Simulation summary

La5N4Sb in C2/m, monoclinic
functional: PET-MAD-S 1.6 (machine-learned potential)
atomic volume: 22.2 Å³ per atom

RuFe in Cmmm, at 8 GPa
functional: PBE
lattice constant a: 2.819 Å
cell length b: 4.318 Å
c lattice constant: 4.187 Å
density: 10.22 g/cm3
average nearest-neighbor distance: 2.524 Å
shortest Fe–neighbor distance in the first coordination shell: 2.524 Å

cubic CdS in F-43m, cubic, at 8 GPa
functional: r²SCAN+D3(BJ)
atomic volume: 22.6 Å³ per atom
experimental value: CdS (F-43m) at ambient pressure: volume = 24.81 Å³/atom (diffraction)

CdMnS3Zn in Imm2, orthorhombic, +0.75% biaxial strain in the (001) plane
functional: PET-OMat-S+D3(BJ) (machine-learned potential)
atomic volume: 21.9 Å³ per atom

ZnSnO2 in Imma
functional: SevenNet-0+D3(BJ) (machine-learned potential)
enthalpy of formation: -1.23 eV per atom

Se2TaTe2W in P-6m2, hexagonal
functional: LDA (VWN)
near-Fermi-level density of states (DOS, window half-width ≈ 0.2 eV): 0.560 states/eV per atom

CoCs2F6Li in R-3m, rhombohedral, +2% biaxial strain in the (0001) plane
functional: HSE06
maximum local spin moment: 3.236 Bohr magnetons

CuFe2O4 in Fd-3m
functional: PET-OMat-S (machine-learned potential)
remark: without LO-TO splitting
top zone-centre optical mode: 582 cm⁻¹
experimental value: CuFe2O4 (I41/amd): highest zone-centre phonon = 696 cm⁻¹ (powder, nanostructure, Raman spectroscopy at room temperature)